DFT results

At the rVV10 level, C6H6N2O2Te [P-1] shows a volume of 11.4 Å³/atom. According to HSE06, tetragonal Cs₂InCl₅ [#123] (uniaxially strained by -1% along [100]) has a volume of 37.0 Å³/atom. According to HSE06, orthorhombic Pb₂SnS₃ [#59] ((001) biaxial strain, ε = +0.5%) has a volume of 27.0 Å³/atom. At the r2SCAN level, PtCo2CuRuAl5 [Cm] (+3% uniaxial strain along [010]) shows a volume of 14.0 Å³/atom. At the PBEsol level, tetragonal Mo₂CuAl₂Ga [#139] shows a volume of 14.7 Å³/atom. According to MACE-MPA-0 (machine-learned potential), TaC [F-43m] has a volume of 13.8 Å³/atom. In experiments on TaC (Fm-3m), the volume is 11.04 Å³/atom (diffraction). According to HSE06+D3, triclinic C₈H₉BrN₂O₃ [#2] has a volume of 10.7 Å³/atom. Experimentally, it has a volume of 10.96 Å³/atom (298 K, diffraction). At the PBEsol level, tetragonal Ba₄AsTe₂Br [#139] shows a volume of 39.6 Å³/atom. At the r2SCAN level, tetragonal LaTi₂B₂ [#139] shows a volume of 17.2 Å³/atom. According to PBEsol, tetragonal Y₄LuP₅ [#87] ((001) biaxial strain, ε = +2%) has a volume of 22.4 Å³/atom. At the OFR2 level, orthorhombic HgV₂O₆ [#38] shows a volume of 17.7 Å³/atom. As measured, HgV2O6 (Pbca) has a volume of 11.81 Å³/atom (diffraction). According to r2SCAN, PbTi4O9 [C2] has a volume of 13.7 Å³/atom. At the r2SCAN level, tetragonal β-Bi₂O₃ shows a volume of 17.3 Å³/atom. As measured, it has a volume of 16.91 Å³/atom (diffraction). According to EAM (force field), tetragonal Ti₅CuNi₂ [#139] has a volume of 15.3 Å³/atom. At the PET-OMAD-S (machine-learned potential) level, wurtzite-derived Zn₂PN₃ (uniaxially strained by -1.2% along [100]) shows a volume of 10.4 Å³/atom. At the PBEsol level, tetragonal Ti₂Pt₂In [#127] shows a volume of 16.7 Å³/atom. According to PET-OMat-S+D3(BJ) (machine-learned potential), fcc Ar (under 3 GPa pressure) has a volume of 31.6 Å³/atom. At the HSE06 level, VNiSi3 [Cmmm] shows a volume of 14.2 Å³/atom. At the HSE06 level, rhombohedral NaYIn₂I₆ [#146] shows a volume of 44.0 Å³/atom. At the r2SCAN+rVV10 level, rhombohedral H₄GeNCl₃ [#146] shows a volume of 17.2 Å³/atom. At the r2SCAN+rVV10 level, alpha-SnSe (uniaxially strained by +0.75% along [001]) shows a volume of 27.4 Å³/atom. When unstrained SnSe (Fm-3m) is measured, the volume is 27.27 Å³/atom (diffraction). According to MS-PBEl, tetragonal FeTa₂Ga₂ [#127] has a volume of 15.3 Å³/atom. According to PET-OMat-S (machine-learned potential), ZrPb [Cmcm] has a volume of 25.1 Å³/atom. According to r2SCAN, tetragonal Cs₂CuAuCl₂Br₄ [#139] (uniaxially strained by -2% along [100]) has a volume of 31.4 Å³/atom.